Computed values

Compound & Space group & Case & Method & Remark & Average volume per atom [Å³/atom] & lab value \\
\hline
orthorhombic ordered WSi$_{0.5}$Ge$_{0.5}$ & Cmmm, orthorhombic & - & r²SCAN & - & 14.9 & - \\
tetragonal Re$_{2}$Al & I4/mmm, tetragonal & - & HSE06 & - & 14.1 & - \\
tetragonal CaMgSe$_{2}$ & P4/mmm, tetragonal & - & MACE-MPA-0 (machine-learned potential) & - & 24.0 & - \\
orthorhombic MgLaAuZn & Imm2, orthorhombic & - & HSE06 & - & 22.7 & - \\
tetragonal RuTiAl & I4mm, tetragonal & - & PBEsol & doubtful: it relaxed to a cell whose proportions differ from the given one's by over 8% & 14.4 & - \\
In2Si2O7 & C2/m & -2% uniaxial strain along [001] & PBEsol & - & 11.9 & unstrained In2Si2O7 (C2/m): volume = 11.89 Å³/atom (300 K, diffraction) \\
hexagonal Ti$_{2}$ZnN & P6$_{3}$/mmc, hexagonal & - & AM05 & - & 12.8 & - \\
monoclinic CuAl$_{5}$ & C2/m, monoclinic & - & HSE06 & - & 15.5 & - \\
rhombohedral Hf$_{3}$Al$_{2}$B$_{4}$ & R32, rhombohedral & +0.8% strain applied along the [1-100] axis & r2SCAN+SOC & - & 12.4 & - \\
monoclinic HfTaNbSi$_{6}$ & P2, monoclinic & - & HSE06 & - & 14.9 & - \\
trigonal Ba$_{2}$CaTe$_{3}$ & P-3m1, trigonal & - & PBEsol & - & 38.1 & - \\
tetragonal MoAu$_{2}$Cu & P4/mmm, tetragonal & - & EAM (force field) & - & 16.0 & - \\
In2HgTe2 & P21/m & - & PET-OMat-S (machine-learned potential) & - & 33.0 & - \\
Sn5GeSe6 & C2/m & - & PET-MAD-S 1.6 (machine-learned potential) & - & 26.6 & - \\
Sn2Cd2ZnTe5 & R3m & - & HSE06 & - & 37.9 & - \\
TiInSn & Cmcm & - & r2SCAN+SOC & - & 20.7 & - \\
orthorhombic SiC & Imm2, orthorhombic & - & MEAM (force field) & - & 10.4 & SiC (R3m): volume = 10.35 Å³/atom (diffraction) \\
C15 TiCr$_{2}$ & - & - & OFR2 & - & 12.9 & TiCr2 (P63/mmc): volume = 14.05 Å³/atom (diffraction) \\
trigonal TaW$_{4}$Ru & P-3m1, trigonal & - & WC & - & 15.8 & - \\
rhombohedral Ba$_{2}$CaZn$_{3}$O$_{3}$S$_{3}$ & R3, rhombohedral & - & LC-ωPBE & - & 19.6 & - \\
orthorhombic Pd$_{4}$Pt & Fmmm, orthorhombic & - & r²SCAN & - & 15.0 & - \\
cubic RhPb$_{2}$ & Fm-3m, cubic & - & HSE06 & - & 23.8 & RhPb2 (I4/mcm): volume = 21.64 Å³/atom (diffraction) \\
SrCaO4 & C2/m & - & SevenNet-l3i5 (machine-learned potential) & doubtful: it relaxed to a cell whose proportions differ from the given one's by over 8% & 14.2 & - \\
rhombohedral InYO$_{2}$ & R-3m, rhombohedral & - & r2SCAN-L & - & 16.8 & - \\
NaCaSb & F-43m & - & LDA & - & 31.1 & - \\
triclinic AgGeSiAsP$_{2}$ & P1, triclinic & - & HSE06 & - & 21.0 & - \\
tetragonal YSi$_{2}$NbO$_{8}$ & I-4m2, tetragonal & - & PET-OMat-S (machine-learned potential) & - & 11.4 & - \\
L12 ScRh$_{3}$ & - & - & PET-OMAD-S (machine-learned potential) & - & 14.5 & volume = 14.81 Å³/atom (diffraction) \\
rhombohedral TiRh$_{3}$ & R-3m, rhombohedral & - & MACE-MPA-0 (machine-learned potential) & - & 14.4 & TiRh3 (Pm-3m): volume = 13.96 Å³/atom (diffraction) \\
tetragonal ordered In$_{0.5}$Al$_{0.5}$Sn & P4/mmm, tetragonal & - & PET-OMAD-S (machine-learned potential) & doubtful: it relaxed to a cell whose proportions differ from the given one's by over 8% & 23.8 & - \\
CdLa3O & Pm-3m & - & SG4 & - & 25.1 & - \\
hexagonal ZrPtAl & P-62m, hexagonal & - & SOGGA & - & 17.3 & - \\